Formula; Space group; Case; Method; Remark; Result; experiment
La3N2S; P-3m1, #164; -; MACE-MPA-0 (machine-learned potential); -; "GH 48.20 GPa; isotropic Young's modulus in the Voigt–Reuss–Hill (VRH) scheme 124.0 GPa; stiffness matrix element C11 152.0 GPa; stiffness matrix element C12 68.20 GPa; stiffness matrix element C13 65.77 GPa; stiffness matrix element C33 167.8 GPa"; -
rock-salt TiC; Fm-3m; +2% uniaxial strain along [111]; DFT-LDA; -; cell volume per atom 10 Å3/atom; unstrained TiC (Fm-3m): volume = 10.13 Å³/atom (diffraction)
MnAl2; P4/mmm, #123; at the lattice parameters of MnGa2; DFT-LDA; -; total magnetic moment per atom 0.2 μB per atom; -
Sr2Ag; Pnnm, #58; -; vdW-DF-C09; -; computed Eg 0.0 eV; -
BaPdNiAl; R3m, #160; -; MACE-MPA-0 (machine-learned potential); -; bulk elastic modulus 48 GPa; -
Nb2O5; C2/m, #12; +0.8% [100] uniaxial strain; GGA-PBEsol; without LO-TO splitting; highest Γ-point phonon frequency 949 1/cm; unstrained Nb2O5 (N, C2/m): highest zone-centre phonon = 995 cm⁻¹ (298 K)
La2AgCu; Fm-3m, #225; -; HSE; -; lowest zone-centre optic mode frequency (negative when imaginary) 57.58 1/cm; -
InGa3N3Sb; P3m1, #156; -; PET-MAD-S 1.6 (machine-learned potential); -; cell volume per atom 17 Å3/atom; -
In4AlGaN4Sb2; P1, #1; -; TASK; -; average DOS within approximately ±0.4 eV of the Fermi level 0.183 states/eV per atom; -
CsRbSrS2O8; R3m, #160; -; GGA-PBEsol; -; cell volume per atom 16 Å3/atom; -
Li2Be2PSb; P4mm; -; M06-2X; -; computed lowest direct band-gap energy E_dir 3.318 eV; -
SrPbSO6; P312, #149; -; WC; without LO-TO splitting; highest Γ-point phonon frequency 679 1/cm; -
Hf2ZrSeTe5; P3m1, #156; -; DFT-LDA; -; computed Eg 0.0 eV; -
ZrNbMoN3; P6322, #182; -; MACE-MPA-0 (machine-learned potential); -; cell volume per atom 11 Å3/atom; -
Cu2ZnGeS3Te; Cm, #8; -; GGA-PBEsol; -; bulk elastic modulus 75 GPa; -
CaSO2; Aea2; -; BLYP; -; "average electronic part of the relative permittivity 4.180; mean long-wavelength refractive index 2.044"; -
Zr4GeSi; I422, #97; -; BLYP; -; average DOS within approximately ±0.4 eV of the Fermi level 0.613 states/eV per atom; -
BaLaZn4; P6/mmm, #191; -; GGA-PBEsol; -; lowest zone-centre optic mode frequency (negative when imaginary) 44.72 1/cm; -
Li4CuNBrCl; Imm2, #44; -; GW (G₀W₀@r²SCAN); -; computed Eg 2.1 eV; -
WMoPt2; P4/mmm; on the lattice of WMoRh2; HSE; -; lowest zone-centre optic mode frequency (negative when imaginary) 110.2 1/cm; -
Ti3W2Zn; Cmmm, #65; -; MACE-MPA-0 (machine-learned potential); -; bulk elastic modulus 133 GPa; -
Sc4IrPd3; P4/mmm, #123; -; HSE; -; computed Eg 0.0 eV; -
Cd2SeTe; I-42d, #122; P = 2 GPa; SevenNet-0+D3(BJ) (machine-learned potential); without LO-TO splitting; highest Γ-point phonon frequency 193 1/cm; -
La2YAlO6; R-3, #148; -; r²SCAN; -; mh* (harmonic average over directions) 1.459 m₀; -